Simulation summary

| Crystal | Space group | Theory | V/N [Å3/atom] | experimental value |
|---|---|---|---|---|
| SnCuNi2 | P4/mmm | r²SCAN | 13 | SnCuNi2 (Fm-3m): volume = 13.05 Å³/atom (diffraction) |